crystal & space group & system & method & remark & volume per atom [Å3/atom] & experimental value \\
\hline
Nb5Mn5Si6 & P31m & - & MACE-MPA-0 (machine-learned potential) & - & 14 & - \\
hexagonal lanthanum oxide & - & - & vdW-DF-C09 & - & 16 & La2O3 (Ia-3): volume = 18.62 Å³/atom (diffraction) \\
In$_{3}$Ag$_{5}$O$_{4}$ & C2/m & - & GGA-PBE & - & 20 & - \\
vacancy-ordered double perovskite K2PtBr6 & Fm-3m & -1.5% biaxial strain in the (001) plane & SevenNet-l3i5 (machine-learned potential) & - & 32 & unstrained K2PtBr6 (Fm-3m): volume = 30.80 Å³/atom (diffraction) \\
PdAg$_{3}$Cu$_{2}$Sn$_{2}$ & Pm & - & GGA-PBEsol & - & 16 & - \\
TlAlNP & R3m & pressure: 3 GPa & GGA-PBEsol & - & 17 & - \\
Mg$_{4}$GeSnO$_{8}$ & P3m1 & - & SevenNet-0 (machine-learned potential) & - & 12 & - \\
Al$_{2}$PAs & R3m & -1% (0001) biaxial strain & PET-MAD-S 1.6 (machine-learned potential) & - & 21 & - \\
SnGe & P6$_{3}$mc & pressure: 1 GPa & GGA-PBEsol & - & 28 & - \\
calcium carbonate & Pnma & +2% (010) biaxial strain & PET-OMat-S (machine-learned potential) & - & 13 & unstrained CaCO3 (Pnma): volume = 12.52 Å³/atom (diffraction) \\
calcium selenogallate & I$\bar{4}$ & - & LDA & - & 25 & CaGa2Se4 (Fddd): volume = 25.00 Å³/atom (diffraction) \\
Ga$_{3}$AlN$_{2}$As$_{2}$ & Cmm2 & +1% (001) biaxial strain & MACE-MPA-0 (machine-learned potential) & doubtful: it relaxed to a cell whose proportions differ from the given one's by over 8% & 17 & - \\
InGa$_{3}$P$_{4}$ & R3m & +0.8% (11$\bar{2}$0) biaxial strain & PET-OMAD-S (machine-learned potential) & - & 22 & - \\
LiBeBi & P6$_{3}$/mmc & - & r2SCAN+D3(BJ) & - & 21 & - \\
LaScO3 & R-3c & at 6 GPa & GGA-PBEsol & - & 13 & LaScO3 (Pnma) at ambient pressure: volume = 13.31 Å³/atom (diffraction) \\
lanthanum ferrite & Pm$\bar{3}$m & pressure: 3 GPa & WC & - & 11 & LaFeO3 (Pnma) at ambient pressure: volume = 12.10 Å³/atom (50 K, diffraction) \\